First-principles data

We ran HSEsol on MnTbO3 (Pnma) and found that its ion-clamped dielectric constant is 4.90. As measured, it has an electronic permittivity of 5.07 (orthorhombic distorted perovskite, single crystal, along a, infrared reflectivity). When triclinic TlSbS2 is calculated with r2SCAN+D3, the ion-clamped dielectric constant is 9.03. In experiments on it, the electronic permittivity is 10.732 (300 K, refractive index dispersion). We ran DFT-r2SCAN on alpha-Ge (on the r2SCAN+rVV10 structure) and found that its ion-clamped dielectric constant is 17.0. As measured, it has an electronic permittivity of 16.2 (diamond). We ran HSE06+D3 on MnNb2O6 (Pbcn) (remark: D3 may have made this false) and found that its ion-clamped dielectric constant is 4.83. When Eu2W3O12 (C2/c) (on the r2SCAN structure) is calculated with DFT-HSE06 (remark: on the structure from r²SCAN), the ion-clamped dielectric constant is 3.76. We ran HSE06+D3 on Li2MoO4 (R-3) and found that its ion-clamped dielectric constant is 2.73. When 3C-SiC is calculated with HSE06+D3, the ion-clamped dielectric constant is 6.32. In experiments on it, the electronic permittivity is 6.52. We ran revPBE on NiO (Fm-3m) and found that its ion-clamped dielectric constant is 15.4. When NiO (Fm-3m) is measured, the electronic permittivity is 5.4.